Calculated properties

BLYP gives Cr3Mo3Si2 (chromium molybdenum silicide) (space group R-3) (at 7.5 GPa) a volume of 13.3 Å³ per atom.
As measured, SnNb2O6 (C2/c) has a volume of 12.87 Å³/atom (diffraction). DFT-PBEsol gives foordite (tin niobate) a volume of 12.8 Å³ per atom.
Measurements on PdCu4 (P42/m) find a volume of 12.44 Å³/atom (diffraction). BEEF-vdW gives intermetallic PdCu4 (space group Immm) a volume of 13.1 Å³ per atom.
Measurements on CaZrO3 (Pnma) at ambient pressure find a volume of 12.87 Å³/atom (diffraction). DFT-r2SCAN predicts that orthorhombic calcium zirconate (at 12 GPa) has a volume of 12.1 Å³ per atom.